How well do first-principles methods describe Cs2LiFeC6N6 (Fm-3m)?

Lattice constant a: calculated: DFT-PBEsol 10.44 Å | measured: 10.571 Å (diffraction)
Volume: calculated: MS1 18.53 Å³/atom; r²SCAN+rVV10 17.79 Å³/atom; MACE-MPA-0 (machine-learned potential) 17.99 Å³/atom; DFT-PBEsol 17.76 Å³/atom; DFT-r2SCAN 18.24 Å³/atom | measured: 18.46 Å³/atom (diffraction)